* Zn2SbPO6 (Cmcm): DFT (PBEsol) harmonic average of the effective mass of holes over crystal directions 1.383 mₑ
* CuPt12Re3 (P4/mmm), +1.5% [001]/[100] shear strain: r²SCAN+SOC density of electronic states g(E) within roughly 0.4 eV on either side of the Fermi level 1.045 states/eV per atom
* high quartz (SiO2): SCAN (remark: doubtful: it includes the strain energy of another functional's geometry) ΔE relative to P1 -37.50 meV/atom
* ZnPtHfMg (P42/mmc), (001) plane strained biaxially by +3.6%, remaining dimensions unchanged: LDA (VWN) density of electronic states g(E) within roughly 0.2 eV on either side of the Fermi level 0.493 states/eV per atom
* C18H14O2Se2 (P-1), +1.5% biaxial strain in the (001) plane: rVV10 harmonic average of the effective mass of holes over crystal directions 1.269 mₑ, total energy per atom referenced to zero strain 0.274 meV/atom, mean biaxial stress (tension positive) 0.254 GPa
* tetragonal CHN (I4mm): r²SCAN+D3(BJ) electron effective mass 1.03 mₑ
* Co2Ag3Al3 (P4/mmm), at 10 GPa: HSE06 hybrid DFT net magnetization 0.3 μB per atom
* SO2 (Aea2), at 1 gigapascals: G0W0+BSE lowest direct exciton binding energy 3.614 eV, excitation energy of the lowest-lying bright excitonic state 3.586 eV, n(589 nm) with excitonic effects 1.587; vs expt.: SO2 (Aea2): refractive index 1.48 (film, at 670 nm, 85 K, two-angle laser interferometry)
* Ag2BaGeSSe3 (Cm): DFT (PBEsol) E_f -0.7 eV per atom
* CuFeS3 (R-3): r2SCAN meta-GGA density of electronic states g(E) within roughly 0.2 eV on either side of the Fermi level 0.558 states/eV per atom, maximum site-projected spin moment 1.736 μ_B
* In3Te2 (R-3m), at 1 gigapascals: DFT (PBEsol) volume 29 Å³/atom
* FeMn3Sc2 (P63/mmc): SOGGA E_f -0.2 eV per atom
* Au2Cu3NiSn2 (Amm2): MACE-MPA-0 (machine-learned potential) bulk modulus K 103 GPa
* NbHfPb2O6 (Fm-3m): HSE12s+SOC computed bandgap 0.0 eV
* SnGeSSe (Pm), +1.5% shear strain between [100] and [001]: HSE06 hybrid DFT computed bandgap 0.7 eV
* CuNiCoAl (Pmmm): HSEsol density of electronic states g(E) within roughly 0.2 eV on either side of the Fermi level 0.325 states/eV per atom, spin polarisation in the vicinity of the Fermi level -2.92 %, maximum site-projected spin moment 1.811 μ_B